DFT results

## AgAlZrSe4 (I-4, no. 82)
SCAN results
computed smallest direct gap: 2.132 eV

## C6H9N5Pd (P-1), at 4 GPa
r2SCAN+D3(BJ) results
computed smallest direct gap: 3.113 eV

## BaZrO3 (barium zirconate) (I4/mcm, no. 140)
hybrid DFT (HSE06) results
computed smallest direct gap: 4.747 eV
observed: BaZrO3 (cubic perovskite, Pm-3m): smallest direct gap 4.86 eV (UV-visible transmittance)

## C14H18Br2N2Pd (P-1), at 6 GPa
B1WC results
computed smallest direct gap: 3.865 eV

## RbKInP (P6_3mc, no. 186), with the lattice vectors of RbKNaP
hybrid DFT (HSE06) results
computed smallest direct gap: 0.840 eV

## Cs2H2Te (C2/c, no. 15), +2% (010) biaxial strain, out-of-plane dimension fixed
hybrid DFT (HSE06) results
computed smallest direct gap: 3.613 eV
energy relative to the unstrained cell: 2.012 meV/atom
mean in-plane stress, positive in tension: 0.429 GPa

## Au2ZnSiSe4 (Pmn21)
hybrid DFT (HSE06) results
computed smallest direct gap: 1.899 eV

## SrSn3Ti4O12 (Amm2)
evGW0@PBEsol results
computed smallest direct gap: 3.530 eV

## C4H10Se (P1), +1.5% biaxial strain in the (010) plane, other dimensions held
r2SCAN+D3(BJ) results
computed smallest direct gap: 4.028 eV

## 21H-silicon carbide, (0001) biaxial strain, ε = -1%
hybrid DFT (HSE06) results
computed smallest direct gap: 3.705 eV
energy relative to the unstrained cell: 4.137 meV/atom
mean in-plane stress, positive in tension: -6.568 GPa
observed: unstrained SiC (3C, F-43m): smallest direct gap 6.0 eV (298 K)

## K2TeBr4I2 (C2/m), -2% biaxial strain in the (010) plane
HSEsol results
computed smallest direct gap: 2.696 eV

## C7H5NO5 (P-1, no. 2)
r2SCAN+D3(BJ) results
computed smallest direct gap: 2.716 eV

## La2SiBr2 (R-3m, no. 166)
DFT-LDA results
computed smallest direct gap: 0.326 eV

## Ca2PtO4 (Cmmm), at 6 GPa
DFT (r2SCAN) results
computed smallest direct gap: 1.999 eV

## TiS2 (titanium disulfide) (C2/m, no. 12)
hybrid DFT (HSE06) results
computed smallest direct gap: 1.339 eV

## SrTi3O7 (P2_1/m, no. 11), +2% [100] uniaxial strain, lateral dimensions fixed
GW (G0W0@HSE06) results
computed smallest direct gap: 5.085 eV